At the evGW0@r2SCAN level, SnZnS2 [P63mc] (on the lattice of SnZnSe2) shows a calculated smallest valence-to-conduction band gap at the same k-point of 2.193 eV.
At the HSE level, SrNiSeO6 [P312, no. 149] (constrained to the SrNiTeO6 lattice) shows a calculated smallest valence-to-conduction band gap at the same k-point of 2.886 eV.
At the HSE level, V4Co5Sb5 [I-4] (+1% biaxial strain in the (100) plane) shows a calculated smallest valence-to-conduction band gap at the same k-point of 1.688 eV.
At the HSE06+D3 level, C8H7BrO2 [P-1, no. 2] shows a calculated smallest valence-to-conduction band gap at the same k-point of 3.491 eV.
At the RS-DDH level, wurtzite indium monophosphide [P63mc, no. 186] (-2.4% equibiaxial strain in (10-10)) shows a calculated smallest valence-to-conduction band gap at the same k-point of 1.351 eV. Experimentally, InP (P63mc) has a band gap of 1.42 eV (nanostructure, 300 K, photoluminescence).
At the HSE06+D3 level, AsS2 [C2/m, no. 12] (constrained to the SbS2 lattice) shows a calculated smallest valence-to-conduction band gap at the same k-point of 1.959 eV.
At the HSE06+D3(BJ) level, C4H6Te2 [Fdd2] shows a calculated smallest valence-to-conduction band gap at the same k-point of 3.426 eV and a hole effective mass (harmonic mean over directions) of 2.568 mₑ.
At the HSE level, Sr2YO3F [P4/nmm] shows a calculated smallest valence-to-conduction band gap at the same k-point of 4.615 eV.
According to HSE, ordered Mg0.4Cd0.4Zn0.2S [Cm, no. 8] has a calculated smallest valence-to-conduction band gap at the same k-point of 3.160 eV.
At the optB88-vdW level, TaVP2O10 [P4mm] (at 6 GPa) shows a calculated smallest valence-to-conduction band gap at the same k-point of 1.768 eV.
According to HSE, α-PbO2-type GeO2 [Pbcn] (-3% biaxial strain in the (010) plane) has a calculated smallest valence-to-conduction band gap at the same k-point of 4.515 eV, an E_strained − E_unstrained of 27.40 meV per atom and an average in-plane stress (tensile positive) of -15.99 GPa. Experiment gives unstrained GeO2 (rutile, P42/mnm) a band gap of 4.68 eV (10 K, optical absorption).
According to LC-ωPBE, ordered K0.5Na0.5SrCl3 [R3, no. 146] ((10-10) biaxial strain, ε_∥ = -2.4%, ε_⊥ = 0) has a calculated smallest valence-to-conduction band gap at the same k-point of 12.13 eV.
According to HSE06@PBE, NaCaHfNbO6 [F-43m] (on the lattice of NaSrHfNbO6) has a calculated smallest valence-to-conduction band gap at the same k-point of 4.408 eV.
According to HSE, Cu2ZnGa2S5 [Cm] (on the lattice of Cu2ZnIn2S5) has a calculated smallest valence-to-conduction band gap at the same k-point of 1.305 eV.
At the GW (G₀W₀@r2SCAN) level, Rb4HfO4 [I-42m, no. 121] shows a calculated smallest valence-to-conduction band gap at the same k-point of 4.160 eV.
According to PBEsol0, Ba4BiTe2Br [I4/mmm, no. 139] has a calculated smallest valence-to-conduction band gap at the same k-point of 1.720 eV.